Simulation summary

compound; symmetry; system; theory; remark; result; expt.
CaAuLi; No. 44; at 4.5 GPa; HSE06; without LO-TO splitting; highest Γ-point phonon frequency 401 cm⁻¹; -
AuSn2; No. 58; +4.5% biaxial (010) strain at constant perpendicular cell length; PET-OMat-S (machine-learned potential); doubtful: it relaxed to a cell whose proportions differ from the given one's by over 8%; "energy relative to the unstrained structure 35.18 meV/atom; half-trace of the in-plane stress tensor (compression negative) 4.120 GPa"; -
MgCdSSe; No. 123; -; PET-MAD-S 1.6 (machine-learned potential); -; lowest Γ-point phonon frequency excluding acoustic modes (imaginary reported as negative) 71.47 cm⁻¹; -
Cs2Rb6TeSe3; No. 42; -; HSE06; -; mean atomic volume 47.6 A^3/atom; -
InGa2As2Sb; Cm; -; PBEsol; -; mean atomic volume 26.5 A^3/atom; -
KCuC2; No. 123; -; vdW-DF3-opt2; -; electron effective mass 0.53 m0; -
PbCd3Se2Te2; No. 8; -; HISS; -; direction-averaged hole mass m_h (harmonic mean) 0.579 m0; -
NbW2TiC4; No. 35; -; r2SCAN; -; "λ_ep 1.100; mean free path of electrons at 300 K 1.837 nm"; -
SrTl2O2; No. 166; -; rev-vdW-DF2; doubtful: two programs disagree under rev-vdW-DF2; κ_L,c(300 K) 0.691 W/(m·K); -
TiMoCu2; Imm2; -; WC; -; "mean density of states in a window of roughly ±0.2 eV centred on E_F 1.141 states/eV per atom; ⟨v_F⟩ 1.850 10⁵ m/s"; -
Al2PBi; No. 122; +3% axial strain along [001] at fixed cross-section; r2SCAN+D3(BJ); -; calculated E_g (direct) 1.405 eV; -
KLi2LaP2; P-3m1; -; PET-OMat-S+D3(BJ) (machine-learned potential); -; "stiffness matrix element C44 27.71 GPa; ν_H 0.183; v_L (polycrystal) 5.082 km s⁻¹; transverse sound velocity v_t of the polycrystalline aggregate 3.167 km s⁻¹; Debye temperature from elastic constants 371.9 K"; -
Heusler Co2MnSb; Fm-3m; at 3 GPa; SCAN+rVV10; -; mean atomic volume 13.0 A^3/atom; -
SrMgPt2Al; No. 119; -; SevenNet-0 (machine-learned potential); -; "arithmetic mean of the Voigt and Reuss shear moduli 21.13 GPa; Young's modulus (Voigt–Reuss–Hill average) 58.61 GPa; stiffness matrix element C11 96.13 GPa; stiffness matrix element C12 66.79 GPa; stiffness matrix element C13 84.65 GPa; stiffness matrix element C33 156.1 GPa"; -
Sc2Mn2Ni3Ru; Fmmm; -; r2SCAN; -; E_form -0.39 eV/atom; -
LaHgAsO; No. 129; -; HSE06; without LO-TO splitting; highest Γ-point phonon frequency 388 cm⁻¹; -
LaGa2Si2; No. 164; -; PBEsol; -; ρλ product along [001] 31.05 10⁻¹⁶ Ω m²; -
GaAlSb2; No. 160; +1.2% (0001) biaxial strain; HSE06; -; calculated E_g (direct) 0.698 eV; -
Ti4Cr; No. 87; -; PBEsol; -; E_form 0.02 eV/atom; -
Hg5S2SeTe2; C2/m; on the lattice of Sn5S2SeTe2; r2SCAN; without LO-TO splitting; highest Γ-point phonon frequency 211 cm⁻¹; -
Hf4CoPd; No. 123; -; r2SCAN+SOC; -; "mean density of states in a window of roughly ±0.2 eV centred on E_F 0.724 states/eV per atom; highest spin moment of any atom 1.267 μ_B; highest atom-resolved orbital moment m_L in absolute value 0.057 μ_B"; -
Mn3Si; Pm-3m; on the lattice of Mn3Ge; r2SCAN; -; "mean distance to the closest neighbouring atom 2.675 Å; mean Si-site bond distance (CN = 12) 2.675 Å"; -
Y3AlC; Pm-3m; -; PET-OMAD-S (machine-learned potential); -; E_form -0.46 eV/atom; -
HgAlSBr; No. 156; -; HSE03; -; calculated bandgap energy 1.71 eV; -
MgLiVO4; No. 63; at 5 GPa; HSE06; -; mean atomic volume 10.2 A^3/atom; MgLiVO4 (Cmcm) at ambient pressure: volume = 10.80 Å³/atom (293 K, diffraction)
RbAlSi; No. 187; -; r2SCAN; -; mean atomic volume 30.4 A^3/atom; -
rhombohedral gadolinium oxyfluoride; -; -; r2SCAN; -; highest spin moment of any atom 6.866 μ_B; -
fct iron platinum; -; -; WC; -; net magnetization 1.64 μB/atom; net moment = 1.7 μB/atom
BeHF; No. 24; -; r2SCAN+D3(BJ); -; mean atomic volume 9.9 A^3/atom; -
Pd4ZnGaP; P4/mmm; -; r2SCAN; -; calculated bandgap energy 0.00 eV; -
ScLaSi2; No. 38; -; BLYP; -; E_form -0.55 eV/atom; -
CuNb2S5O; No. 1; under uniaxial strain of +1.5% in the [010] direction; r2SCAN; doubtful: two programs disagree under PBEsol; minimum first-shell distance around O 1.848 Å; -